First-principles data

We ran DFT-r2SCAN on Sr6FeCoC8 in P-1, triclinic and found that its net magnetic moment is 0.11 μB per atom. When rocksalt CrC (-3% biaxial strain in the (001) plane) is calculated with DFT-PBEsol, the net magnetic moment is 0.00 μB per atom. When CaCoNiPb2 in P42/mmc, tetragonal is calculated with DFT-HSE06, the net magnetic moment is 0.36 μB per atom. We ran mBEEF on NiFe in Pm-3m, cubic and found that its net magnetic moment is 1.89 μB per atom. As measured, NiFe (alloy, Fm-3m) has a saturation moment per atom of 1.64 μB (magnetic induction). We ran PBEsol+SOC on Y2Co5As2 in P4/mmm, tetragonal and found that its net magnetic moment is 0.09 μB per atom. When Y2ScFe9 in R-3m is calculated with DFT-r2SCAN, the net magnetic moment is 1.63 μB per atom. When Mn2Pd5Si in Pbam, orthorhombic (on the lattice of Mn2Ni5Si) is calculated with vdW-DF2, the net magnetic moment is 1.06 μB per atom. When TiCo4Ga3 in I4/mmm, tetragonal (at 9 GPa) is calculated with DFT-PBEsol, the net magnetic moment is 0.11 μB per atom. When Rb2CoF6 in Fm-3m (-3.6% uniaxial strain along [001], other dimensions held) is calculated with DFT-r2SCAN, the net magnetic moment is 0.56 μB per atom. We ran HISS on CoPt2Ni8 in C2/m, monoclinic (+0.5% biaxial strain in the (010) plane) and found that its net magnetic moment is 0.92 μB per atom. When Co2Au5Si in Pbam, orthorhombic is calculated with optB86b-vdW, the net magnetic moment is 0.22 μB per atom. When Pd3Ni3Cd2 in Pmmm, orthorhombic is calculated with DFT (LDA), the net magnetic moment is 0.22 μB per atom. When ScMn2Zn4 in I4/mmm, tetragonal is calculated with HISS (remark: not the ground state), the net magnetic moment is 1.12 μB per atom. We ran DFT-PBEsol on Ni5PtAl2 in I4/mmm, tetragonal and found that its net magnetic moment is 0.17 μB per atom. When Eu2MnH6 in P-3m1, trigonal (on the lattice of Eu2MgH6) is calculated with PBEsol+U+SOC, the net magnetic moment is 1.66 μB per atom. We ran DFT-HSE06 on NiVO4 in Imma and found that its net magnetic moment is 0.17 μB per atom. We ran DFT-PBEsol on Mo3Co2Cu3 in R32, rhombohedral (on the lattice of Mo3Ir2Cu3) and found that its net magnetic moment is 0.09 μB per atom. We ran DFT-r2SCAN on MoAu5 in P-62m, hexagonal (+1% biaxial strain in the (0001) plane) and found that its net magnetic moment is 0.20 μB per atom. When CrN in I4/mmm, tetragonal (-2% biaxial strain in the (110) plane) is calculated with MVS, the net magnetic moment is 0.00 μB per atom. When L12 PtNi3 in Pm-3m (spins ferromagnetic) is calculated with OFR2, the net magnetic moment is 0.63 μB per atom. In experiments on PtNi3 (Cu3Au type (L1_2), ordered, Pm-3m), the saturation moment per atom is 0.38 μB (annealed, ordered; extrapolated to 0 K). We ran DFT-r2SCAN on Mo3MnIr4 in Cmmm, orthorhombic (on the lattice of V3MnIr4) and found that its net magnetic moment is 0.34 μB per atom. When CrPt4Ni3 in I4/mmm, tetragonal (-2.4% uniaxial strain along [001]) is calculated with HISS, the net magnetic moment is 0.97 μB per atom. We ran DFT (LDA) on CrTa2NbN4 in R3m (remark: doubtful: the result may owe much to the strain of another method's geometry) and found that its net magnetic moment is 0.31 μB per atom. When Sc2MnZn in Cmmm, orthorhombic (spins parallel) is calculated with DFT-PBEsol, the net magnetic moment is 0.39 μB per atom.